Simulation summary

Compound, Space group, System, measured, Theory, Remark, Result
monoclinic ordered Mg₀.₄Zn₀.₆O, "Cm, monoclinic", +0.5% uniaxial strain along [100], -, rigid-ion Morse (force field), -, E(ε) − E(0) 0.130 meV/atom; uniaxial tensile stress (negative in compression) 0.707 GPa
monoclinic Ga₃Sn, "Cm, monoclinic", -, -, r²SCAN, -, mean density of states in a window of roughly ±0.2 eV centred on EF 0.239 states/eV per atom
monoclinic ordered Hf₀.₂₅Ti₀.₇₅O₂, "C2/m, monoclinic", +4.5% biaxial strain in the (100) plane, -, GGA-PBEsol, -, first-shell Ti bond distance (max.) 2.028 Å; εzz (z normal to the (100) plane) -5.402 %
orthorhombic AuCdIn₈, "C222, orthorhombic", -, -, r²SCAN, -, mean density of states in a window of roughly ±0.2 eV centred on EF 0.383 states/eV per atom
tetragonal Pb₂GaNbO₆, "P4/mmm, tetragonal", "+1% biaxial strain in the (100) plane, other dimensions held", -, HSE06@PBE, -, calculated lowest direct bandgap 2.816 eV
rhombohedral Bi₃SbS₆, "R3m, rhombohedral", -, -, SevenNet-0+D3(BJ) (machine-learned potential), -, elastic constant C44 13.46 GPa; νH 0.326
hexagonal MgY₂SnS₆, "P-6m2, hexagonal", -, -, PET-OMat-S (machine-learned potential), -, average volume per atom 24.7 Å³ per atom
rhombohedral In₄GaP₃Sb₂, "R3m, rhombohedral", -, -, GGA-PBE, doubtful: it includes the strain energy of another functional's geometry, E_form -0.12 eV atom⁻¹
hexagonal Ta₂NbP₃, "P-62m, hexagonal", at 4 GPa, -, GGA-PBEsol, -, "lattice parameter a 6.087 Å; c 3.205 Å; theoretical density 8.844 g/cm³; nearest-neighbor distance averaged over all atoms 2.400 Å; ⟨dNN⟩ (P site, 5-fold coordination) 2.452 Å"
BiSbSeTe₂, -, freestanding sheet, -, HSE03, -, calculated Eg 0.99 eV
orthorhombic ordered Nb₀.₅Ta₁.₅Pt, "Pmc2₁, orthorhombic", -, -, GGA-PBE, -, mean density of states in a window of roughly ±0.4 eV centred on EF 0.714 states/eV per atom
orthorhombic Sr₃ZrTi₂O₉, "Cmmm, orthorhombic", -, -, r²SCAN, -, lattice parameter a 5.636 Å; cell length b 16.91 Å; c 4.016 Å; theoretical density 5.151 g/cm³; nearest-neighbor distance averaged over all atoms 2.113 Å; shortest Ti–neighbor distance in the first coordination shell 1.931 Å
tetragonal HfAl, "P4/mmm, tetragonal", -, "HfAl (Cmcm): formation enthalpy = -79.79 kJ/mol, or -0.4135 eV/atom (direct synthesis calorimetry)", GGA-PBEsol, -, E_form -0.36 eV atom⁻¹
orthorhombic Sn₂GeSiO₈, "Cmm2, orthorhombic", "+3% biaxial strain in the (010) plane, other dimensions held", -, GGA-PBE, -, nearest-neighbor distance averaged over all atoms 1.920 Å; shortest Ge–neighbor distance in the first coordination shell 1.935 Å; first-shell Ge bond distance (max.) 2.072 Å
CaCo3Ge4O12, C2, -, -, PBE+U, -, lattice parameter a 10.10 Å; cell length b 9.144 Å; c 5.403 Å; conventional-cell β 104.3 degrees
rhombohedral B₂NP, "R3m, rhombohedral", -1.6% biaxial strain in the (0001) plane, -, PET-OMAD-S (machine-learned potential), -, E(ε) − E(0) 6.568 meV/atom; average of the two in-plane principal stresses (tension taken as positive) -7.758 GPa
zinc-blende GaAs, F-43m, -1.5% biaxial strain in the (001) plane, "unstrained GaAs (sphalerite, F-43m): band gap = 1.43 eV (at Γ)", HSE06@PBE, -, calculated lowest direct bandgap 1.325 eV
trigonal Hg₃Zn₃S₅Se, "P3m1, trigonal", -1% biaxial strain in the (0001) plane, -, HSE06, -, calculated Eg 0.52 eV
orthorhombic Na₃Ag₂F₅, "Immm, orthorhombic", +2% uniaxial strain along [001], -, SCAN, -, calculated Eg 1.34 eV
monoclinic CdHg₅S₆, "Pm, monoclinic", -, -, GGA-PBE, -, E_form -0.24 eV atom⁻¹
tetragonal CsPbClBr₂, "P4/mmm, tetragonal", -, "CsPbClBr2 (alloy, Pnma): band gap = 2.59 eV", HSE06, -, calculated lowest direct bandgap 2.564 eV
cubic ZrIr₄Ag, "F-43m, cubic", -, -, SevenNet-l3i5 (machine-learned potential), -, average volume per atom 17.2 Å³ per atom
trigonal Pb₂SnSe₃, "P-3m1, trigonal", -, -, GGA-PBE, -, average volume per atom 29.3 Å³ per atom
hexagonal RhAl, "P-6m2, hexagonal", -, -, PET-OMat-S (machine-learned potential), without LO-TO splitting, highest optical phonon frequency at Γ 349 cm-1